Simulation summary

formula, symmetry, case, functional, remark, formation enthalpy [eV atom⁻¹], lab value
CuSbS2, "Pnma, No. 62", -, LDA, doubtful: it includes the strain energy of another functional's geometry, -0.36, "formation enthalpy -126.9 kJ/mol (powder, 298 K, EMF with a Cu+ solid electrolyte)"
ordered NiGe0.5Si0.5, "P2_1/m, No. 11", -, PBEsol, -, -0.48, -
Sn2GeTe4Se2, -, nanosheet, PBEsol, -, -0.07, -
InGa3O6, R3, -, PBE, doubtful: it includes the strain energy of another functional's geometry, -1.70, -